Calculated properties

When rhombohedral CsGeCl3 in No. 160 ((0001) plane strained biaxially by +0.75%) is calculated with WC, the average volume per atom is 29 Å³ per atom.
We ran PBEsol on L12 FeNi3 in Pm-3m (-2% biaxial strain in the (001) plane) and found that its magnetic moment per atom is 1.2 μB/atom. Measurements on unstrained Fe0.25Ni0.75 (Pm-3m) find a saturation moment per atom of 1.22 μB (single crystal, 300 K, atomically ordered, volume magnetization).
We ran LDA on NbTe4 in P4/mcc and found that its average volume per atom is 28 Å³ per atom. Measurements on NbTe4 (P4/mcc) find a volume of 28.88 Å³/atom (diffraction).
We ran PBE on tetragonal perovskite TiPbO3 and found that its single-crystal elastic constant C33 is 45.25 GPa, its single-crystal elastic constant C44 is 34.12 GPa, its isotropic Poisson ratio (VRH) is 0.250, its polycrystalline longitudinal sound velocity is 4.009 km/s, its S-wave velocity of the polycrystalline material is 2.313 km/s and its Debye temperature (elastic) is 316.9 K. Measurements on it find a C33 of 66 GPa (tetragonal), a C44 of 65 GPa (single crystal, Brillouin scattering), a Poisson's ratio of 0.2 (perovskite, ceramic, approximate) and a Debye temperature of 337 K (polycrystal, calorimetric, specific heat).
We ran PET-MAD-S 1.6+D3(BJ) (machine-learned potential) on In2GaAl2P5 in R3m (-1% biaxial strain in the (10-10) plane) and found that its E(ε) − E(0) is 1.969 meV per atom and its average in-plane stress (tensile positive) is -1.465 GPa.
When CdHgSeTe in P3m1 is calculated with Stillinger-Weber (force field), the average volume per atom is 31 Å³ per atom.
We ran MACE-MPA-0 (machine-learned potential) on orthorhombic NbAlO4 in No. 31 and found that its bulk modulus K is 122 GPa.
When In3GaSe4 in P3m1 (+2% biaxial strain in the (0001) plane, other dimensions held) is calculated with PET-OMAD-S+D3(BJ) (machine-learned potential), the E(ε) − E(0) is 6.115 meV per atom and the average in-plane stress (tensile positive) is 1.773 GPa.
We ran PBEsol on tetragonal ordered Ga0.5Al0.5P in No. 115 ((110) plane strained biaxially by +1.2%) (remark: without LO-TO splitting) and found that its ω_max(Γ) is 426 cm^-1.
When Cd4PTe2Br in Pmm2 is calculated with PBEsol, the average volume per atom is 32 Å³ per atom.
We ran rev-vdW-DF2 on rhombohedral FeAuOS in No. 160 ((0001) plane strained biaxially by -1.2%) and found that its maximum site-projected spin moment is 1.669 μ_B, its E(ε) − E(0) is 3.098 meV per atom and its average in-plane stress (tensile positive) is -2.740 GPa.
We ran PBE on rhombohedral AlTa in No. 166 and found that its average volume per atom is 17 Å³ per atom.
We ran SevenNet-l3i5 (machine-learned potential) on CrMnAs2 in Pnnm and found that its formation energy from the elements is -0.3 eV/atom.
We ran HSE06@PBE on orthorhombic GaCl2 in No. 52 and found that its theoretical band gap is 4.6 eV.
When TiMoS4 in Cm is calculated with GFN1-xTB (tight binding) (remark: doubtful: it relaxed to a cell whose proportions differ from the given one's by over 8%), the average volume per atom is 17 Å³ per atom.
We ran PBE on orthorhombic OsMn2TbSi4 in No. 63 and found that its average volume per atom is 14 Å³ per atom.